Simulation summary

When AgMgSb (No. 216) is calculated with LDA, the D(E) averaged from about 0.4 eV below to about 0.4 eV above E$_F$ is 0.154 states/eV per atom.
When AlBP$_2$ (No. 115) is calculated with PBEsol, the length of lattice vector a is 3.468 angstrom, the lattice parameter c is 5.213 angstrom, the crystal density is 2.641 g/cm3, the average nearest-neighbor distance ⟨d$_{NN}$⟩ is 2.109 angstrom, the minimum first-shell distance around B is 2.042 angstrom and the longest center-to-vertex distance in the B coordination polyhedron is 2.042 angstrom.
We ran PBEsol on HSE06 bands + SOC on Al$_2$ScN$_3$ (No. 164) and found that its directionally averaged electron mobility at room temperature is 314.9 cm²/Vs, its electron mobility (⊥ c, 300 K) is 326.4 cm²/Vs, its electron mobility (∥ c, 300 K) is 292.0 cm²/Vs, its μ$_h$ (300 K, directional average) is 255.0 cm²/Vs, its basal-plane hole mobility at room temperature is 124.8 cm²/Vs and its μ$_h$,c (300 K) is 515.3 cm²/Vs.
Experimentally, PbSe (Fm-3m) at ambient pressure has a volume of 28.67 Å³/atom (298 K, diffraction). We ran r2SCAN+rVV10 on rock-salt PbSe (at 2 GPa) and found that its V/N is 28.1 Å3/atom.